DFT results

[r2SCAN+D4] 2H-tantalum(IV) sulfide (P6_3/mmc): volume = 20 Å³ per atom; vs experiment: volume 19.18 Å³/atom (diffraction)
[r²SCAN] NiFeHfTi2Mo18S41 (P1): bulk modulus = 49 GPa
[r²SCAN] Co3Ni8IrSb12 (P-31m): bulk modulus = 127 GPa
[r²SCAN] Y3CBi (Cmmm), (100) surface plane: surface energy = 0.9 J/m²
[r2SCAN+rVV10] K4MgS3 (P-1): formation energy = -1.4 eV per atom
[r²SCAN] AlV3O9 (C2/c): density = 2.84 g/cm³, energy above competing phases = 5 meV/atom, cohesive energy = 5.97 eV/atom
[r2SCAN+U+rVV10] Ni6Ta2Mo2O17 (R32): formation energy = -1.9 eV per atom
[the study of a defect (r2SCAN+rVV10, against HSE06's band edges)] Cs4Te3Se (Cmmm), H at an interstitial site (H_i): formation energy of interstitial H⁺ at the valence-band top = 1.07 eV, defect's formation energy in mid-gap, under the growth that favours it = 0.54 eV
[r²SCAN] CsPd2As2 (Cmcm): bulk modulus = 36 GPa
[HSE] Cu3ZnInSnO6 (P6_322): volume = 13 Å³ per atom
[r²SCAN] warwickite-type MgInO(BO3): formation energy = -2.5 eV per atom
[r²SCAN] monoclinic nickel diphosphide (C2/c): bulk modulus = 120 GPa
[r²SCAN] CsTi2Ir8Sb2 (P4/mmm): density = 13.24 g/cm³, energy above competing phases = 27 meV/atom, cohesive energy = 6.15 eV/atom, states at Fermi level = 0.68 per eV per atom
[r²SCAN] Nb2C (niobium subcarbide) (Pnnm): shear modulus = 123 GPa, Young's modulus = 315 GPa
[r2SCAN+rVV10] KCa4Hg2TlC16 (C2/m): share of the equilibrium shape on its main form of face = 66 %, elongation of the equilibrium shape = 1.04, sphericity of the equilibrium shape = 0.66
[r²SCAN] TbY3Au2As4 (P63/mmc), (10-12) surface: work function = 3.3 eV
[HSE] BeSiN2 (Pca21): formation energy = -1.3 eV per atom
[r2SCAN+rVV10] SrSnSe2 (R-3m): volume = 29 Å³ per atom
[band alignment in G0W0 (on r2SCAN's bands)] Al4CO4 (aluminium tetraoxycarbide) (Cmc2_1), (010) surface plane: ionisation energy by G0W0 at the most stable face = 9.05 eV, electron affinity by G0W0 at the most stable face = 2.78 eV
[r²SCAN] Li14MnN5 (Cmcm): formation energy = -0.4 eV per atom
[r²SCAN] Ba16PbPt7O24 (Amm2): magnetic moment = 0.0 μB per atom
[r2SCAN+rVV10] CaAu2F12 (P-4m2): barrier to sliding = 3.24 meV/Å², barrier to sliding, at the harder gap if there are two = 3.24 meV/Å²
[r²SCAN] Mn2Co (I4/mmm): largest atomic moment = 3.40 μB, magnetisation = 0.00 T, size of the spin polarisation at Fermi level = 0.00 %, lead of parallel spins over the best other order = -182.9 meV per magnetic atom
[HSE] Ba5Ge4S3 (P21/m): theoretical band gap = 1.3 eV
[r²SCAN] Na2Sn(OH)6 (sodium hexahydroxostannate(IV)) (R-3): magnetic moment = 0.0 μB per atom
[DD-r2SCANH with spin-orbit coupling] AsSe2 (P21/c): excess of the least direct gap over the band gap by DD-r2SCANH = 0.10 eV
[r2SCAN+D4] WOS (R3m): formation energy = -1.4 eV per atom
[r²SCAN] NiRuP6 (C2/m), (10-1) surface plane, spin-unpolarized: surface energy = 1.2 J/m²
[r2SCAN+U with 1.5 eV on Fe] FeTi4Sn3O16 (C2/m), element: O, u: Fe 1.5: energy of a vacancy of O in a face = 0.06 eV
[r2SCAN+U] Ni16USi7O32 (P-43m): density = 5.76 g/cm³, energy above competing phases = 38 meV/atom
[r2SCAN+U] Na2Ta4O11 (R-3c), spin-unpolarized: shear modulus = 58 GPa, Young's modulus = 156 GPa
[r2SCAN+rVV10] AlV2O6F·2H2O (C2/m), (11-1) surface: surface energy = 0.6 J/m²